Calculated properties

| Compound | Symmetry | Case | lab value | Theory | Result |
|---|---|---|---|---|---|
| Cu3 Zn1 | Pm$\bar{3}$m | - | - | r2SCAN | bandwidth of hyperbolic dispersion 0.00 eV; CIELAB chroma 20; L* colour parameter 89; CIE a* 1; CIE b* 20; smallest eigenvalue of the plasma frequency tensor 8.99 eV |
| Al1 Ir1 O6 Sr2 | Fm$\bar{3}$m | - | - | r2SCAN | bulk elastic modulus 189 GPa |
| Hf1 S6 Sn3 | R3m | - | - | r²SCAN+rVV10 | bandwidth of hyperbolic dispersion 0.36 eV; CIELAB chroma 7; L* colour parameter 57; CIE a* 4; CIE b* -6; smallest eigenvalue of the plasma frequency tensor 0.23 eV |
| RbSi2 | P-3m1 | - | - | rev-vdW-DF2 | net magnetization 0.00 Bohr magnetons per atom |
| Ag3Cd3In | I4mm | (107) surface | - | r2SCAN | E$_{surf}$ 0.69 J m-2 |
| Ag2HgSnSe2S2 | C2 | - | - | r²SCAN+rVV10 | volume per atom 25.7 Å³/atom |
| Ba1 O3 Ti1 | Cmc2$_{1}$ | - | Ba1 O3 Ti1 (phase II): density = 6.02 g/cm³ (calculated density, as from X-ray cell) | r2SCAN | crystallographic density D$_{x}$ 5.81 g/cm3; E$_{compound}$ − E$_{competing}$ phases 6 meV/atom; E$_{coh}$ 6.45 eV/atom |
| MgZn2-type NdOs$_{2}$ | - | - | - | r²SCAN, from the Fermi surface | mean plasma frequency 3.86 eV |
| Li2 N7 Ti5 (3 1 1) surface | C2/m | - | - | r2SCAN | E$_{surf}$ 1.27 J m-2 |
| Ag1 In5 | P4/mmm | - | - | r2SCAN | crystallographic density D$_{x}$ 7.77 g/cm3; E$_{coh}$ 2.47 eV/atom; density of states at the Fermi energy 0.46 per eV per atom |
| As2 Ge1 Si1 | P2/m | - | - | r²SCAN, without spin-orbit coupling, averaged at 300 K, over all directions | mean hole effective mass m$_{h}$* 0.45 m_e |
| Cu1 Ta2 Zn3 (10$\bar{1}$2) surface | P6$_{3}$/mmc | - | - | r2SCAN | E$_{vac}$ − E$_{F}$ 4.26 eV |
| tetragonal PbTiO3 | P4mm | - | thermal conductivity = 2 W/(m K) (single crystal) | Boltzmann equation in r²SCAN | r2SCAN BTE coherent share of κ$_{lat}$ at 300 K 6.50 %; lattice thermal conductivity anisotropy κ$_{max}$/κ$_{min}$ at 300 K (r2SCAN) 1.8; lowest directional κ$_{L}$ at 300 K (r2SCAN) 3.69 W/mK; mean relative phonon linewidth at 300 K (r2SCAN) 3.5 %; average lattice thermal conductivity at 300 K from the Boltzmann transport equation with r2SCAN 5.67 W/mK |
| C18 P4 Y5 | P$\bar{3}$m1 | - | - | r²SCAN+rVV10 | net magnetization 0.00 Bohr magnetons per atom |
| Hg3 Se8 Zn5 | P$\bar{4}$ | - | - | HSE06 | computed E$_{gap}$ 1.33 eV |
| Al1 F6 Sc1 | P312 | - | - | DD-r²SCANH | computed E$_{gap}$ 13.19 eV |
| Al4 N5 Sc1 | Cmc2$_{1}$ | no spin | - | r2SCAN | crystallographic density D$_{x}$ 3.34 g/cm3; E$_{coh}$ 5.89 eV/atom |
| CsTlZnSiTe4 | C2/c | (11-1) surface | - | r2SCAN | E$_{surf}$ 0.14 J m-2 |
| Si$_{8}$C$_{8}$H$_{3}$ | P6$_{3}$ | - | - | r2SCAN | bulk elastic modulus 150 GPa |
| Nb6NiIn | Pm-3 | - | - | r2SCAN | volume per atom 17.5 Å³/atom |
| rutile MnO$_{2}$ | - | - | volume = 9.24 Å³/atom (diffraction) | r²SCAN+U | volume per atom 9.2 Å³/atom |
| Co2 Lu1 Si2 | I4/mmm | - | - | r2SCAN | intrinsic resistivity at 300 K 11.8 μΩ·cm |
| Co1 Ga8 Ni1 (1 1 0) surface | P4/mmm | no spin | - | r2SCAN | E$_{vac}$ − E$_{F}$ 4.31 eV |
| B6 Mo1 Ti1 V1 | P6mm | - | - | r2SCAN | bulk elastic modulus 290 GPa |